Computed values

Zr₂TiNbN₄ (112̄0) (P6̄m2, no. 187), 6.1 Å thick film
functional: BEEF-vdW
E_vac − E_F: 3.94 eV

Nb₂F₅ (Im3̄m, no. 229)
functional: PBEsol
remark: doubtful: the average over energy may be far from the value at the Fermi level itself, and can even change the other way
DOS near E_F (about ±0.4 eV): 0.134 states/eV per atom

MgZn5S3Te3 (P3m1), neutral Zn-on-Te antisite (site 1 of 3), 36-atom cell, from the pure elements
functional: PET-OMat-S (machine-learned potential)
defect formation energy: 2.92 eV

Ga₂Al₃N₅ (Imm2, no. 44), Cd_Al center (site 2 of 2), substitution level 1/15
functional: HISS
calculated max. energy gap near E_F: 3.623 eV
calculated energy gap between occupied and unoccupied states: 0.813 eV
total magnetization of the cell: 1 μB
maximum local spin moment: 0.464 μB
measured: Al0.6Ga0.4N (alloy, wurtzite, P63mc): band gap 4.72 eV (film, 295 K, optical transmission)

strontium peroxide (100) (Immm, no. 71), 6.3 Å thick film
functional: HLE17
electron affinity χ: 1.95 eV

Na₃BaCa₂Sb₂Bi (Amm2, no. 38)
functional: HSE06
average distance between Ca and its 15 nearest neighbours: 3.788 angstrom

YScCS (R3m, no. 160)
functional: MACE-MPA-0 (machine-learned potential)
wavenumber of the lowest-lying optical phonon at the Brillouin zone centre (negative if imaginary): 160.8 cm-1

Bi₂Sb₂Te₃ (112̄0) (R3̄m, no. 166), 4.4 Å thick film
functional: MS-B86bl
remark: doubtful
E_vac − E_F: 4.13 eV

PtPd₄InGe (P4/mmm, no. 123), neutral In_Pd center, vs. pure elements, 28 atoms/cell
functional: MS-B86bl
remark: doubtful: it includes the strain energy of another functional's geometry
defect formation energy: 0.11 eV

chromium phosphide, thin film exposing the (100) face, thickness ≈ 9 Å, V substituted for the outermost Cr
functional: PBEsol
average nearest-neighbour interatomic distance: 2.290 angstrom
vertical distance between the top and bottom atoms: 7.831 angstrom
nearest-neighbour separation between a substitutional atom and the host film: 2.245 angstrom

monoclinic copper germanium sulfide
functional: r2SCAN
average distance between Cu and its 4 nearest neighbours: 2.286 angstrom

La2ZnPtO6 (C2/m), Al substituting for Zn, 1 in 4
functional: r2SCAN+D3(BJ)-ATM
total magnetization of the cell: 1 μB
maximum local spin moment: 0.289 μB